When an ultrathin sheet of GeP in C2/m (2 layers) is calculated with DFT-LDA, the electron affinity is 4.29 eV.

When ordered ScIn0.5Ga0.5O3 in R3 is calculated with GGA-PBEsol, the bulk modulus is 186 GPa.

When the (010) CrB-type ZrNi surface (5.0 Å film) is calculated with GGA-PBE, the work function is 3.47 eV.

When HfVO4 in P21 is calculated with PBE0 (remark: doubtful), the calculated widest gap near the Fermi level is 2.997 eV.

We ran PET-OMat-S (machine-learned potential) on the (001) surface of alpha-Sr2CrO4 in I4/mmm (6.4 Å film) and found that its surface energy is 0.53 J/m².

We ran DFT-LDA on intermetallic Ti2Fe3Ga in P6_3/mmc and found that its density of states within about 0.4 eV of the Fermi level is 0.848 states/eV per atom, its spin polarisation near the Fermi level is 8.12 % and its largest spin moment on one atom is 1.430 μB.

When the (001) B20 CoSi surface in P2_13 (6.6 Å film) is calculated with GGA-PBE, the work function is 4.55 eV. Measurements on CoSi (P213) find a work function of 4.87 eV (polycrystal).

We ran GGA-PBE on Si4CGe3 in Amm2 and found that its density of states within about 0.4 eV of the Fermi level is 0.136 states/eV per atom.

We ran GGA-PBE on a Hg atom occupying a Na lattice site in calcite-type NaNO3 (1 in 8) and found that its substitution energy is 4.22 eV.

When a neutral F interstitial in ordered Cd0.5Hg0.5S in R3m (28-atom cell) is calculated with AM05, the calculated widest gap near the Fermi level is 0.303 eV and the calculated gap between filled and empty levels is 0.000 eV.

We ran HSE06@PBE on the (100) rutile MgF2 surface (7.0 Å film) and found that its calculated band gap is 8.57 eV. Experimentally, bulk MgF2 (P42/mnm) has a band gap of 12.4 eV (reflectance).

We ran GGA-PBE on scandium indium gallium oxide (ScIn2GaO6) in P-6m2 and found that its elastic constant C33 is 241.6 GPa, its elastic constant C44 is 71.90 GPa, its Poisson's ratio (Hill average) is 0.322, its longitudinal speed of sound in a polycrystal is 6.486 km/s, its transverse speed of sound in a polycrystal is 3.324 km/s and its elastic Debye temperature is 475.9 K.

When ordered In0.25Ga0.75Sb in P-43m is calculated with GGA-PBEsol, the bulk modulus is 50 GPa.

When a Cl atom occupying a Se lattice site in MoSeTe in P-6m2 (1 in 8) is calculated with GGA-PBE (remark: doubtful: it includes the strain energy of another functional's geometry), the substitution energy is 0.82 eV.

When the (110) chalcopyrite AgInSe2 surface (8.8 Å film) is calculated with HSEsol, the electron affinity is 4.38 eV.

When an ultrathin sheet of ordered Hf0.25Zr0.75Se2 in P-3m1 (2 layers) is calculated with PBE+D3(BJ), the mean distance to the nearest neighbour is 2.678 Å, the height between the outermost atoms is 9.257 Å and the mean spacing of the layers is 6.066 Å.